Computed values

Calculations on InAlN2 (space group P3m1) (-1.2% biaxial strain in the (10-10) plane) with DFT-PBEsol yield an average volume per atom of 12.7 Å³ per atom. With DFT-PBE, we obtain for AlB2-type hafnium diboride (space group P6/mmm) (under 2.5 GPa) a c-axis resistivity scaling figure of merit (ρ_0λ) of 22.62 10⁻¹⁶ Ω m². With PET-OMAD-S+D3(BJ) (machine-learned potential), we obtain for half-Heusler lithium zinc nitride (biaxially strained by +3% in the (111) plane) an orientation-averaged phonon thermal conductivity at room temperature of 12.66 W/m·K, a lattice contribution to the thermal conductivity normal to the c axis at room temperature of 12.34 W/m·K, a c-axis lattice thermal conductivity at room temperature of 13.30 W/m·K and an isotropic average of the lattice thermal conductivity tensor at room temperature in the absence of isotopic disorder of 14.17 W/m·K. Calculations on TaNbW2 (space group P4/mmm) with DFT-r2SCAN yield a ⟨ρλ⟩ (orientational average) of 6.448 10⁻¹⁶ Ω m², a ρλ figure of merit for basal-plane transport of 6.428 10⁻¹⁶ Ω m², a c-axis resistivity scaling figure of merit (ρ_0λ) of 6.489 10⁻¹⁶ Ω m², a Hill-averaged Poisson ratio of 0.370, a polycrystalline P-wave velocity of 4.674 km s⁻¹ and a S-wave velocity of the polycrystalline material of 2.120 km s⁻¹. With DFT-PBEsol, we obtain for tetragonal OsO2 (osmium dioxide) (space group P42/mnm) ((110)-plane biaxial strain: -4.5%, cell clamped out of plane) a nearest-neighbor distance averaged over all atoms of 1.885 Å, a distance from osmium to the closest atom in its first coordination shell of 1.855 Å and a largest Os–ligand distance in the first coordination shell of 1.955 Å. Calculations on cubic cadmium sulphide (space group F-43m) with DFT-PBEsol yield an average volume per atom of 24.8 Å³ per atom. In experiments on it, the volume is 24.81 Å³/atom (diffraction). Calculations on AlWMoNi (space group F-43m) with DFT-PBEsol yield a Debye temperature from elastic constants of 348.6 K. With DFT-PBEsol, we obtain for tetragonal Au2Zr (space group I4/mmm) an elastic stiffness c13 of 129.0 GPa, an elastic stiffness c33 of 293.1 GPa, an elastic stiffness c44 of 68.69 GPa, a direction-averaged Drude plasma frequency of 2.443 eV, an intraband plasma energy for polarisation parallel to the basal plane of 2.603 eV and a c-axis Drude plasma frequency of 2.085 eV. Calculations on CsCl-type RuZr with DFT-PBEsol yield an electronic DOS in a window of about ±0.2 eV centered on the Fermi energy of 0.298 states/eV per atom, a direction-averaged Drude plasma frequency of 4.961 eV and a ⟨ρλ⟩ (orientational average) of 15.72 10⁻¹⁶ Ω m². Calculations on trigonal ordered AlP0.5As0.5 (space group P3m1) (biaxially strained by +1.2% in the (11-20) plane) with DFT-PBEsol yield a calculated band gap E_g of 1.49 eV. With DFT (LDA), we obtain for trigonal NaRb2 (space group P-3m1) a calculated band gap E_g of 0.00 eV. With DFT-PBEsol, we obtain for rhombohedral CaCAs2 (space group R-3m) (remark: doubtful) a mean electronic dielectric constant ε_∞ of 11.26 and a static refractive index n(0) averaged over directions of 3.355.